Formula & Space group & System & Method & Remark & Computed band gap [eV] & measured \\
\hline
graphite (carbon) & P6$_3$/mmc & two-dimensional crystal, N = 2 layers & LAK & - & 0.00 & C (P63/mmc): band gap 0.0 eV (film, 1 layer, electrical transport in field-effect transistors) \\
Hf$_4$Zr$_3$ScSi$_4$Ge$_4$ & Cm & - & RPBE & - & 0.00 & - \\
SnGeSi$_4$O$_{12}$ & C222 & - & PBE0 & - & 6.25 & - \\
ordered W$_{0.5}$Mo$_{0.5}$O$_3$ & Pm & two-dimensional crystal, number of layers: 1 & PBE0@PBE & - & 3.44 & - \\
AsNbO4 & Pna21 & - & GGA-PBE & - & 2.82 & - \\
zinc-blende GaP & F-43m & (110) surface, 9.6 Å film & HSE06@PBE & - & 1.59 & bulk GaP (sphalerite, F-43m): band gap 2.24 eV (298 K) \\
FeNi$_3$B$_2$ & Fmm2 & (110) face, 5.4 Å thin film & DFT-LDA & not the ground state & 0.00 & - \\
lithium bismuthate & R-3 & - & HSEsol & - & 2.62 & LiBiO3 (Pccn): band gap 1.63 eV \\
TiPdSi$_2$ & Pmn2$_1$ & (010) face, 5.7 Å thin film & PBE+rVV10L & - & 0.00 & - \\
rock-salt magnesium sulfide & Fm-3m & (001) face, 13.1 Å thin film & GGA-PBEsol & - & 2.67 & - \\
3R-molybdenum disulfide & - & - & rev-vdW-DF2 & - & 0.84 & - \\
Ni2AsBi & P-6m2 & (11-20) surface, 7.6 Å film & DFT-LDA & - & 0.00 & - \\
ordered Al$_{0.5}$Ga$_{0.5}$N & P3m1 & (11-20) face, 7.9 Å thin film & PBE0@PBE & - & 4.14 & - \\
Zr3HfSe8 & Pmm2 & sheet, 2 layers & PBE+D3(BJ) & - & 0.78 & - \\
Pb$_2$MgSeTe$_2$ & I4mm & - & HSE06@PBE & - & 0.70 & - \\
ordered W$_{0.5}$Mo$_{0.5}$Si$_2$ & Imma & (110) face, 5.9 Å thin film & r2SCAN+SOC & - & 0.00 & - \\
ordered Si$_{2.5}$Ge$_{0.5}$N$_4$ & Pm & - & HSE06 hybrid DFT & - & 5.59 & - \\
FeCoPt2 & Pmmm & (110) surface, 6.5 Å film & BLYP & - & 0.00 & - \\
PbSnSeTe & R3m & (11-20) face, 4.4 Å thin film & HSEsol & - & 1.62 & - \\
YNi$_2$Si$_2$ & I4/mmm & (100) face, 7.9 Å thin film & r2SCAN meta-GGA & - & 0.00 & - \\
Mg$_3$AlScO$_6$ & Cm & - & B3LYP & - & 4.84 & - \\
Hf$_2$CoPt$_3$Si$_4$ & Cm & - & GGA-PBEsol & - & 0.00 & - \\
Cs4SnTe3S & R3m & - & HSE06 hybrid DFT & - & 2.23 & - \\
cubic SrTiO3 & Pm-3m & - & GGA-PBE & - & 1.84 & band gap 3.25 eV (perovskite, ellipsometry) \\
tantalum arsenide & I4$_1$md & (100) face, 8.7 Å thin film & GGA-PBE & - & 0.00 & - \\
In2C3N6 & R-3c & - & GGA-PBEsol & - & 2.15 & - \\
hcp yttrium & - & (10-10) face, 9.3 Å thin film & rVV10 & - & 0.00 & bulk Y (α, P63/mmc): band gap 0 eV (a metal, no gap) \\
TiVSi$_4$ & Amm2 & (010) face, 3.5 Å thin film & r2SCAN meta-GGA & - & 0.00 & - \\
Ta$_3$B$_2$ & P4/mbm & - & DFT-LDA & - & 0.00 & - \\
ordered Mg$_{0.5}$Zn$_{0.5}$O & P-6m2 & (11-20) face, 5.3 Å thin film & GLLB-SC & - & 3.43 & Mg0.5Zn0.5O (alloy): band gap 4.5 eV (film) \\
HfCoNiSi$_2$ & I-4m2 & (100) face, 7.4 Å thin film & DFT-LDA & - & 0.00 & - \\
Ti7CrCN3 & C2 & - & GGA-PBE & - & 0.00 & - \\